First-principles data

Compound & Space group & Case & Theory & Remark & Result & lab value \\
\hline
tetragonal Al$_{2}$Y$_{3}$Cd & P4/mmm & - & r²SCAN & - & calculated density 4.939 g/cm^3; mean nearest-neighbour distance 3.141 Å; unit-cell parameter a 3.619 Å; cell length c 11.12 Å; avg. distance from Cd to its 14 NNs 3.403 Å & - \\
tetragonal Ga$_{4}$Pt$_{4}$YLa & P4/nmm & 2/2 SL & PBEsol & - & enthalpy of formation -0.97 eV per atom & - \\
β-CuRbC$_{2}$ & - & - & AM05 & - & enthalpy of formation 0.36 eV per atom & - \\
trigonal Mo$_{2}$VTiSe$_{4}$Te$_{4}$ & P3m1 & 1/1 SL & rSCAN & doubtful: it includes the strain energy of another functional's geometry & enthalpy of formation -0.63 eV per atom & - \\
tetragonal GaNi$_{2}$SrSi & P4/nmm & - & r²SCAN & - & volume per atom 16.8 Å3/atom & - \\
AuInGeSe4 & I-4 & - & PBEsol & - & volume per atom 25.1 Å3/atom & - \\
tetragonal Ga$_{2}$Ni$_{3}$Ta & P4/mmm & - & PBEsol & - & volume per atom 12.5 Å3/atom & - \\
rhombohedral Al$_{2}$PBi & R$\bar{3}$m & - & r²SCAN & - & enthalpy of formation -0.06 eV per atom & - \\
triclinic CuLiGeSe$_{3}$ & P1 & 1/1 SL & HSE06 & - & computed band gap E$_{g}$ 1.13 eV & - \\
rhombohedral WNbB$_{4}$ & R$\bar{3}$m & 2/2 SL & MACE-MPA-0 (machine-learned potential) & - & volume per atom 9.6 Å3/atom & - \\
rhombohedral CdCN$_{2}$ & R$\bar{3}$m & - & rVV10 & - & volume per atom 13.6 Å3/atom & volume = 13.10 Å³/atom (diffraction) \\
tetragonal Cr$_{2}$B & - & - & PBEsol & - & volume per atom 9.1 Å3/atom & volume = 9.67 Å³/atom (diffraction) \\
monoclinic TiCr$_{2}$Te$_{2}$Se$_{2}$ & Cm & 1/1 SL & PET-OMat-S (machine-learned potential) & - & enthalpy of formation -0.51 eV per atom & - \\
orthorhombic CuPdTi$_{2}$Hf$_{2}$ & Cmmm & 1/1 SL & PBEsol+DMFT & - & highest long-lived on-site d-electron moment in the paramagnetic (PM) phase 0.124 Bohr magnetons; largest equal-time local magnetic moment of any d shell 1.651 Bohr magnetons; ratio of the quasiparticle effective mass to the band mass 1.111 & - \\
YOs2 & Fd-3m & - & PET-MAD-S 1.6 (machine-learned potential) & - & bulk modulus B 173 GPa & - \\
LaLuK2F8 & P4/mmm & 1 + 1 superlattice & MS1 & - & 50th-percentile optical transition energy 13.29 eV & - \\
orthorhombic NiRh$_{2}$W & Amm2 & - & r²SCAN & - & volume per atom 13.3 Å3/atom & - \\
monoclinic U$_{2}$SOTe$_{2}$ & P2$_{1}$/m & 2/2 SL & PBEsol+SOC & - & total magnetic moment per atom 0.55 μB/atom & - \\
rhombohedral Rh$_{3}$Ir$_{3}$Gd$_{2}$C$_{2}$ & R$\bar{3}$m & 2/2 SL & PBEsol & - & calculated density 14.14 g/cm^3; mean nearest-neighbour distance 2.246 Å; unit-cell parameter a 5.879 Å; cell length c 28.81 Å; avg. distance from Rh to its 2 NNs 2.063 Å; avg. distance from Ir to its 2 NNs 2.096 Å & - \\
Fe6ScAlN & P4mm & 1 + 1 superlattice & HLE17 & - & total magnetic moment per atom 1.41 μB/atom & - \\
monoclinic PbPdY$_{2}$ & P2$_{1}$/m & - & AM05 & - & density of electronic states g(E) within roughly 0.4 eV on either side of the Fermi level 0.563 states/eV per atom & - \\
tetragonal ZnAuPd$_{2}$ & P4/mmm & - & optB86b-vdW & - & density of electronic states g(E) within roughly 0.4 eV on either side of the Fermi level 0.545 states/eV per atom & - \\
orthorhombic HfGe & Pnma & - & r2SCAN+D3(BJ) & - & volume per atom 17.9 Å3/atom & - \\
MnMoCo2Ni4 & P4/mmm & 1 + 1 superlattice & SCAN+rVV10 & - & computed band gap E$_{g}$ 0.00 eV & - \\
trigonal MgCaSrH$_{6}$ & P3m1 & 1/1 SL & PET-OMat-S (machine-learned potential) & - & volume per atom 11.3 Å3/atom & - \\
orthorhombic Pd$_{2}$Ni$_{2}$TiZr & Cmm2 & 2/2 SL & EAM (force field) & doubtful: it relaxed to a cell whose proportions differ from the given one's by over 8% & volume per atom 15.4 Å3/atom & - \\
tetragonal Cd$_{2}$SiGeN$_{4}$ & I$\bar{4}$ & 3/3 SL & RS-DDH & - & computed band gap E$_{g}$ 2.65 eV & - \\
SrZrAs2 & P63/mmc & - & HSE06 & doubtful: it includes the strain energy of another functional's geometry & enthalpy of formation -1.31 eV per atom & - \\
tetragonal NiCoW$_{2}$ & I4/mmm & - & SevenNet-l3i5 (machine-learned potential) & - & bulk modulus B 249 GPa & - \\
orthorhombic Cu$_{2}$Ca$_{2}$AsSb & Pmma & - & PBEsol & - & enthalpy of formation -0.74 eV per atom & - \\
monoclinic CaSb$_{2}$O$_{4}$ & C2/m & - & HSE06 & - & 50th-percentile optical transition energy 7.376 eV & - \\
L12 Co$_{3}$Nb & Pm$\bar{3}$m & - & WC & - & density of electronic states g(E) within roughly 0.4 eV on either side of the Fermi level 1.072 states/eV per atom & - \\